Calculated properties

Q: What does r2SCAN+rVV10 give for tetragonal I₅La₂Rb (I4/mcm, No. 140)?
A: The theoretical band-gap energy is 0.41 eV.

Task: estimate the an optimally tuned hybrid result for sapphire (aluminum oxide).
Answer: theoretical band-gap energy 9.85 eV
In the lab, Al2O3 (R-3c) shows a band gap of 8.8 eV.

Task: estimate the DFT (PBE) result for VFe3 (Fm-3m).
Answer: theoretical band-gap energy 0.00 eV

Task: estimate the r2SCANh result for rhombohedral ZIS.
Answer: theoretical band-gap energy 1.09 eV
Experiment gives it a band gap of 2.86 eV (300 K, direct, allowed, optical).